Q: What does HSE06 give for lanthanum tungsten nitride (space group Pmc2_1)?
A: The calculated band gap is 1.14 eV.
As measured, LaWN3 (R3c) has a band gap of 1.2 eV (powder).

Task: estimate the PBEsol result for Ni9FeSn2 (space group Immm).
Answer: calculated band gap 0.00 eV

Q: What does r²SCAN+D3(BJ)-ATM give for K2BaMo2O8 (space group R-3m) (-1% strain applied along the [1-100] axis)?
A: The calculated band gap is 4.88 eV.

Q: What does OFR2 give for TaNbV4 (space group F-43m)?
A: The calculated band gap is 0.00 eV.

Q: What does HSE06 give for Ir3InAl2 (space group P4/mmm) (on the lattice of Ni3InAl2)?
A: The calculated band gap is 0.00 eV.

Task: estimate the LDA result for InGeTe2 (space group R-3m) (+1% strain applied along the [1-100] axis).
Answer: calculated band gap 0.00 eV

Q: What does HSE06 give for MgZrIrRh (space group F-43m)?
A: The calculated band gap is 0.00 eV.

Task: estimate the r²SCAN+rVV10 result for Ta5Nb (space group P4/mmm).
Answer: calculated band gap 0.00 eV